DFT results

[HSE] BiGaO6Te [P-31c, trigonal]: calculated E_g = 3.5 eV; vs experiment: BiGaO6Te (P312): band gap 3.49 eV (298 K, UV-vis diffuse reflectance)
[r²SCAN] MgZnO2 [R-3m]: volume = 9 A^3/atom
[r2SCAN+rVV10] delta-CaO3Te: calculated E_g = 3.8 eV
[r²SCAN] N2O4Sc5 [P-3m1, trigonal]: net spin moment = 0.0 μ_B/atom